Simulation summary

Compound, Symmetry, System, observed, Functional, Remark, Result
Si3C2Ge, Imm2, "(100) surface, 7.8 Å film", -, DFT-PBEsol, -, electron affinity 5.00 eV
Ti2AlSi3, Amm2, -, -, DFT-PBEsol, -, density of states within about 0.2 eV of the Fermi level 0.356 states/eV per atom
Co2Al5, C2/m, "Fe substituting for Co, 25% Fe", -, DFT-PBE, -, density of states within about 0.4 eV of the Fermi level 0.445 states/eV per atom
Fe4Co, I4/m, "(110) surface, 13.3 Å film", -, MEAM (force field), -, surface energy 2.45 J/m2
In3Al2GaN6, P31m, "neutral In vacancy, 36-atom cell", -, DFT-PBEsol, -, mean outward shift of the defect site's first shell of neighbours 0.049 Å; largest shift of a host atom 0.229 Å
GeSb2Te4, "R-3m, #166", "v_Te[0] (next to 3 Ge and 3 Te), 28-atom cell, μ_i = μ_i(pure element)", -, DFT-PBEsol, -, formation energy 1.00 eV
monoclinic GaAlO3, C2/m, "(001) surface, 11.0 Å film", -, PET-OMAD-S (machine-learned potential), -, surface energy 2.09 J/m2
ordered Ge0.5Si0.5O2(100) surface, "Pmn21, #31", slab thickness = 5.6 Å, -, PET-MAD-S 1.6 (machine-learned potential), -, surface energy 1.00 J/m2
Ge2C3, "R3m, #160", "2D sheet, 2L", -, DFT (LDA), -, density of states within about 0.2 eV of the Fermi level 0.128 states/eV per atom
MoO3, "P4/nmm, #129", -, -, DFT-PBE, -, bulk modulus 78 GPa
InGaAlP3, "P3m1, #156", "Mg_In, biaxially strained by +1% in the ordered crystal's own (0001) plane, 1 out of 4", -, DFT-PBEsol, doubtful, net spin moment of the cell 0.204 μB; largest spin moment on one atom 0.022 μB
MoSeTe, "P63mc, #186", "2D sheet, 3L", -, PBE+D3(BJ), doubtful, ionization energy 3.61 eV
CoNi, R-3m, "neutral Ni vacancy, 32-atom cell, Ni-rich", -, DFT-PBEsol, -, formation energy 2.01 eV
graphite (C), "P63/mmc, #194", "2D sheet, 2L", "C (graphene monolayer, P63/mmc): work function 4.4 eV (monolayer, UPS)", DFT (LDA), doubtful, work function 4.52 eV
TiPtSe2STe, -, 2D sheet, -, WC, -, theoretical band gap 0.00 eV
Lu2CdS4, "I41/amd, #141", "v_S[0], 28-atom host supercell", -, DFT-PBEsol, -, mean outward shift of the defect site's first shell of neighbours -0.234 Å; largest shift of a host atom 1.196 Å